{"compound": "Fe", "system": "(110) film, about 8 Å thick, with Co for the outermost Fe", "method": "GGA-PBE", "remark": "doubtful", "density of states N(E) averaged over approximately EF ± 0.2 eV [states/eV per atom]": 1.005}
{"compound": "LiMgH3", "space_group": "R3c", "system": "(11-20) surface, 9.9 Å film", "method": "HSE", "CBM depth below vacuum [eV]": 2.1}
{"compound": "ZnCd3O4", "space_group": "Pm-3m", "method": "PBE+D3(BJ)", "remark": "doubtful", "density of states N(E) averaged over approximately EF ± 0.4 eV [states/eV per atom]": 0.049}
{"compound": "TiNbC", "space_group": "P3m1", "system": "(11-20) surface, 4.6 Å film", "method": "GGA-PBEsol", "work function Φ [eV]": 3.5}
{"compound": "Al2ScYO6", "space_group": "Imm2", "method": "optB86b-vdW", "calculated band gap [eV]": 3.8}
{"compound": "zincite (zinc monoxide)", "system": "(10-10)-oriented surface, 8.5 Å thin film", "method": "HSE06@PBE", "calculated band gap [eV]": 2.6, "measured": "bulk ZnO (P63mc): band gap = 3.37 eV (300 K)"}
{"compound": "TiMo3CN3", "space_group": "P3m1", "method": "r²SCAN", "cell parameter a [Å]": 2.876, "c [Å]": 11.21}
{"compound": "SnSiGe2", "space_group": "R3m", "system": "Ga substituting for Sn, 1 in 7", "method": "r²SCAN", "density of states N(E) averaged over approximately EF ± 0.4 eV [states/eV per atom]": 0.111}
{"compound": "ordered Ge0.25Si0.75O2", "space_group": "Cmmm", "system": "point defect B_Si (site 2 of 2), 1 out of 6", "method": "GGA-PBEsol", "ΔE_sub [eV]": 5.8}
{"compound": "IrTiO4", "space_group": "Cmmm", "system": "(010)-oriented surface, 6.5 Å thin film", "method": "MACE-MPA-0 (machine-learned potential)", "surface energy per unit area [J/m2]": 0.6}
{"compound": "6H-SiC", "space_group": "P63mc", "method": "r2SCAN+rVV10", "calculated max. energy gap near EF [eV]": 2.364, "calculated energy gap between occupied and unoccupied states [eV]": 2.364, "measured": "band gap = 3.05 eV (6H, approximate)"}
{"compound": "tantalum(IV) selenide", "space_group": "P6_3/mmc", "system": "freestanding sheet, 1L", "method": "PBE+D3(BJ)", "work function Φ [eV]": 5.4, "measured": "TaSe2 (P63/mmc): work function = 5.5 eV (film, 4 layers, in-situ ultraviolet photoemission)"}
{"compound": "GeCS4", "space_group": "I-4", "system": "point defect In_Ge, 1 out of 5", "method": "GGA-PBEsol", "remark": "doubtful", "M_tot per cell [μ_B]": 0.279, "highest spin magnetic moment among all atomic sites [μ_B]": 0.026}
{"compound": "zinc tin trioxide", "space_group": "C2/m", "system": "(100)-oriented surface, 6.3 Å thin film", "method": "HSE06@PBE", "CBM depth below vacuum [eV]": 5.4}
{"compound": "RbLuSe2", "space_group": "R-3m", "method": "GGA-PBE", "cell parameter a [Å]": 4.165, "c [Å]": 23.93, "measured": "a = 4.129, c = 23.614 Å (153 K, diffraction)"}
{"compound": "ScZn2Te3H", "space_group": "P-6m2", "system": "(11-20) surface, 3.9 Å film", "method": "GGA-PBEsol", "calculated lowest direct band-gap energy E_dir [eV]": 0.715}